crystal & space group & system & theory & remark & result & observed \\
\hline
ceria (CeO2) & - & under 4 GPa pressure & rev-vdW-DF2 & - & theoretical E_gap 1.81 eV & CeO2 (fluorite, Fm-3m) at ambient pressure: band gap 3.2 eV (single crystal, UV-visible absorption) \\
fluorite-type LaH2 & - & under 2.5 GPa pressure & DFT (PBE) & - & electronic DOS in a window of about ±0.2 eV centered on the Fermi energy 0.309 states/eV per atom; mean Fermi velocity ⟨v_F⟩ 5.190 10⁵ m/s & - \\
HfTa2CN2 & No. 156 & constrained to the HfZr2CN2 lattice & DFT (PBE) & - & electronic DOS in a window of about ±0.2 eV centered on the Fermi energy 0.429 states/eV per atom & - \\
NaCl-type KI & - & constrained to the RbI lattice & DFT-LDA & without LO-TO splitting & top zone-centre optical mode 83 cm⁻¹ & KI (Fm-3m): highest zone-centre phonon 101 cm⁻¹ (film, far-infrared transmission) \\
Mg2Si & Fm-3m & - & mBJ & - & theoretical E_gap 0.58 eV & band gap 0.77 eV (extrapolated to 0 K) \\
Al2PSb & No. 115 & under 1 GPa pressure & SCAN & - & mean atomic volume 24.1 Å3/atom & - \\
PtAu & No. 166 & - & DFT (r2SCAN) & - & ρλ figure of merit for basal-plane transport 7.333 10⁻¹⁶ Ω m²; bulk resistivity × MFP, c direction 10.84 10⁻¹⁶ Ω m² & - \\
YPb3 & No. 221 & constrained to the YIn3 lattice & DFT (PBEsol) & doubtful & electronic DOS in a window of about ±0.2 eV centered on the Fermi energy 0.477 states/eV per atom; mean Fermi velocity ⟨v_F⟩ 6.610 10⁵ m/s & - \\
ScAlN2 & P3m1 & +1.6% biaxial strain in the (0001) plane & SevenNet-l3i5 (machine-learned potential) & - & lowest optical phonon frequency at Γ (imaginary shown as negative) 202.8 cm⁻¹ & - \\
CdZnSe2 & No. 115 & - & DFT (r2SCAN) & - & mean atomic volume 25.7 Å3/atom & - \\
gamma-TiAl & P4/mmm & - & DFT (r2SCAN) & - & electronic DOS in a window of about ±0.2 eV centered on the Fermi energy 0.780 states/eV per atom; mean Fermi velocity ⟨v_F⟩ 4.153 10⁵ m/s; Drude plasma energy ħω_p averaged over directions 4.991 eV; bare in-plane plasma frequency ω_p,ab 5.176 eV; Drude plasma frequency for light polarized along c 4.599 eV; (ρλ)_avg over directions 9.138 10⁻¹⁶ Ω m² & - \\
AlBN2 & P-4m2 & +2% biaxial strain in the (110) plane, other dimensions held & DFT (PBEsol) & - & CBM effective mass 0.43 mₑ & - \\